Computed values

[r2SCAN+rVV10] SbBr3 [Pnma]: volume per atom = 33.2 Å³ per atom; vs observed: volume = 34.31 Å³/atom (diffraction)